Crystal; Space group; Case; experiment; Theory; Remark; Result
monoclinic CoFe2Si; C2/m; -; -; DFT-HSE06; -; "density of states within about 0.4 eV of the Fermi level 0.281 states/eV per atom; spin polarisation near the Fermi level -13.47 %; largest spin moment on one atom 3.139 μB"
marcasite-type RuN2; -; uniaxial strain ε = +1.5% along [001]; -; DFT-PBEsol; doubtful: the average over energy may be far from the value at the Fermi level itself, and can even change the other way; density of states within about 0.2 eV of the Fermi level 0.409 states/eV per atom
Ti3InN; Pm-3m; +4.5% uniaxial strain along [001]; -; SG4; without LO-TO splitting; highest zone-center phonon 634 cm-1
orthorhombic Ba3SiO; Imma; pressurized to 6 GPa; Ba3SiO (orthorhombic inverse perovskite, Pnma) at ambient pressure: band gap = 0.62 eV (ceramic, 300 K, diffuse reflectance); r²SCANh; -; theoretical band gap 0.4 eV